Simulation summary

crystal; symmetry; case; theory; remark; result; experiment
O1-NiO2; -; uniaxial [0001] strain of +3%, laterally clamped; PBEsol+DMFT; -; "largest paramagnetic-state d-shell local moment at long times 0.000 μ_B; maximum equal-time d-shell moment 1.191 μ_B"; -
LaYTa2O8 (lanthanum yttrium tantalum oxide); P2; -; r²SCAN; -; formation energy per atom -3.57 eV atom⁻¹; -
D019 V3Sn; -; -; GGA-PBEsol; -; volume 15.1 Å^3/atom; volume 15.99 Å³/atom (diffraction)
Sc2CuAgO4 (scandium copper silver oxide); P-6m2; -; GGA-PBEsol; -; formation energy per atom -2.39 eV atom⁻¹; -
NbHf2Se2Te4; P3m1; -; rVV10; -; volume 28.9 Å^3/atom; -
Hg2Mg3S4Se; I-4m2; -; MACE-MPA-0 (machine-learned potential); -; formation energy per atom -0.87 eV atom⁻¹; -
intermetallic TiNbMo14; Cmmm; uniaxial strain ∥ [001]: -1.5%; r²SCAN; doubtful; elastic strain energy 3.398 meV per atom; -
Li2TiBr6 (lithium titanium bromide); P-31m; -; rev-vdW-DF2; -; volume 25.2 Å^3/atom; -
Ag2CdSiTe4; Aem2; -; optPBE-vdW; -; calculated VBM–CBM gap 0.00 eV; -
MoNbS4 (molybdenum niobium sulfide); Pmmn; -; r²SCAN+D3(BJ); -; "ρ 4.700 g/cm3; nearest-neighbor distance averaged over all atoms 2.418 Å; a 3.261 Å; length of lattice vector b 12.16 Å; cell parameter along the c axis 5.652 Å; avg. NN distance at the Nb site (6 neighbors) 2.452 Å"; -
Cr2FeGaN (chromium iron gallium nitride); P4/mmm; -; r²SCAN; "doubtful; without LO-TO splitting"; maximum zone-center phonon frequency (no LO-TO splitting) 679 1/cm; -
PdPtSe4; Pca21; -; GGA-PBEsol; -; formation energy per atom -0.27 eV atom⁻¹; -
intermetallic WRhNi2; P4/mmm; -; r²SCAN; -; "ρ 13.38 g/cm3; nearest-neighbor distance averaged over all atoms 2.608 Å; a 3.688 Å; cell parameter along the c axis 3.687 Å; avg. NN distance at the W site (12 neighbors) 2.608 Å"; -
intermetallic NbNi2; Fd-3m; biaxially strained by -1.6% in the (001) plane; PET-OMat-S (machine-learned potential); -; "elastic strain energy 6.399 meV per atom; mean in-plane normal stress in the tension-positive convention -5.061 GPa"; -
Ir7Ni3; C2/m; -; GGA-PBEsol; -; "d_min(Ir–first shell) 2.589 Å; maximum first-shell bond length around iridium 2.680 Å"; -
CaCu3Si2 (calcium copper silicide); C2/m; -; GGA-PBEsol; -; formation energy per atom -0.32 eV atom⁻¹; -
C6H9N3S2; P21; biaxially strained by +2.4% in the (001) plane; HSE06+D3(BJ); -; "calculated smallest direct gap 2.988 eV; harmonic mean of the directional hole effective masses 3.669 m0"; -
BaOsGeO6; P312; +3.6% [1-100]/[11-20] shear strain; PET-MAD-S 1.6 (machine-learned potential); -; "elastic strain energy 1.933 meV per atom; tangential stress 1.096 GPa"; -
Mn2C (manganese carbide); Pnnm; uniaxial [010] strain of +1.6%, laterally clamped; PBEsol+DMFT; -; "largest paramagnetic-state d-shell local moment at long times 1.098 μ_B; maximum equal-time d-shell moment 2.236 μ_B; quasiparticle mass enhancement 2.413"; -
PdCo2RhO6 (palladium cobalt rhodium oxide); R3; R3-type order, 100% pairs of dissimilar atoms; GGA-PBEsol; -; volume 9.5 Å^3/atom; -
Au3Cd; I4/mmm; +1% uniaxial strain along [110]; LDA; -; volume 17.2 Å^3/atom; unstrained Au3Cd (P4/mmm): volume 17.46 Å³/atom (diffraction)
Ag3AsS3Te; R3m; -; GGA-PBEsol; -; electron effective mass 0.79 m0; -
PbCdSn2Se4 (lead cadmium tin selenide); I4/mmm; with the lattice vectors of PbCdSn2S4; AM05; -; calculated VBM–CBM gap 0.00 eV; -
intermetallic Mg2Au3Ag4; C2/m; P = 10 GPa; r²SCAN; -; "maximum first-shell bond length around gold 2.906 Å; ΔV/V -7.361 %"; -
intermetallic Mg3Pt2Ga4; C2/m; -; SevenNet-0 (machine-learned potential); -; formation energy per atom -0.56 eV atom⁻¹; -
AgLiIn2Te4 (silver lithium indium telluride); P1; -; r²SCAN; doubtful: it includes the strain energy of another functional's geometry; ΔE relative to the I-4 configuration 36.21 meV per atom; -
Y3ScGeBiTe2; Pm; -; PET-OMat-S (machine-learned potential); -; formation energy per atom -1.12 eV atom⁻¹; -
Ba2Ni3Sb2O2; I4/mmm; -; GGA-PBEsol; doubtful; magnetization M 0.07 μB per atom; -
TaNi2B4; Immm; at 3 GPa; HSE03; -; volume 8.5 Å^3/atom; -
BaGeAs2O8; C2/m; biaxially strained by +1.6% in the (001) plane; GGA-PBEsol; -; volume 14.3 Å^3/atom; -
intermetallic RuIn3; P42/mnm; biaxially strained by -1.5% in the (110) plane; r²SCAN; -; "elastic strain energy 5.962 meV per atom; mean in-plane normal stress in the tension-positive convention -2.818 GPa"; -
MnGe2SSe2; Imm2; -; MACE-MPA-0 (machine-learned potential); -; lowest ω_opt(Γ) (< 0 if imaginary) -104.1 1/cm; -